BaMoO4 (Pnma), no spin | HSE06 hybrid DFT | formation energy: -2.54 eV/atom; vs experiment: BaMoO4 (scheelite, tetragonal, I41/a): formation enthalpy = -1550 kJ/mol (powder, 298.15 K, solution calorimetry)
YNb2Ir3 (P4/mmm) | r2SCAN meta-GGA | formation energy: -0.56 eV/atom